We ran CHGNet 0.3.0 (machine-learned potential) on ordered W0.5Mo0.5 [Cmme, no. 67] ((100) biaxial strain, ε∥ = +3%, ε⊥ = 0) and found that its strain energy Es is 53.47 meV/atom and its average in-plane normal stress (+ tensile, − compressive) is 15.87 GPa.
We ran PET-OMat-S (machine-learned potential) on tetragonal perovskite KNbO3 ((001) biaxial strain, ε = -0.8%) and found that its strain energy Es is 1.300 meV/atom and its average in-plane normal stress (+ tensile, − compressive) is -1.725 GPa.
When tetragonal rutile-type SnO2 is calculated with optB88-vdW, the mean atomic volume is 12.7 Å³/atom. Measurements on SnO2 (P42/mnm) find a volume of 11.92 Å³/atom (diffraction).
When Ge9C [R3m, no. 160] is calculated with revTPSS, the calculated energy band gap is 0.00 eV.
We ran DFT (LDA) on CdCoO2 [P4/mmm] (remark: not the ground state) and found that its calculated energy band gap is 0.00 eV.
We ran DFT-PBEsol on TiRh3 [Pm-3m] and found that its density of states within about 0.2 eV of the Fermi energy is 0.877 states/eV per atom, its mean Fermi speed is 4.157 10⁵ m/s, its unscreened plasma energy averaged over polarisation directions is 6.130 eV and its mean ρ0 × λ over crystal directions is 6.897 10⁻¹⁶ Ω m².
We ran LAK on ordered AlP0.75Sb0.25 [Cm, no. 8] (remark: doubtful) and found that its direction-averaged hole mass mh (harmonic mean) is 0.313 m0.
When Ba3MgP2O [P4/mmm, no. 123] is calculated with DFT-PBE, the mean atomic volume is 32.9 Å³/atom.
When CuPd5P2As2 [Fmm2] is calculated with DFT-PBEsol, the unit cell dimension a is 7.683 Å, the length of lattice vector b is 8.243 Å, the cell parameter along the c axis is 10.99 Å, the density ρ is 7.702 g/cc, the mean NN distance is 2.370 Å and the minimum distance from Cu to its nearest neighbors is 2.365 Å.
When W3CrCu2B [Fd-3m, no. 227] is calculated with DFT-PBE, the unit cell dimension a is 11.31 Å.
We ran SCAN on Pt6TiSi2 [P-6, no. 174] (remark: doubtful: it includes the strain energy of another functional's geometry) and found that its E_f is -0.75 eV/atom.
We ran DFT-r2SCAN on Sr3NBi [Pm-3m, no. 221] and found that its calculated energy band gap is 0.57 eV. When it is measured, the band gap is 0.89 eV (powder, diffuse reflectance).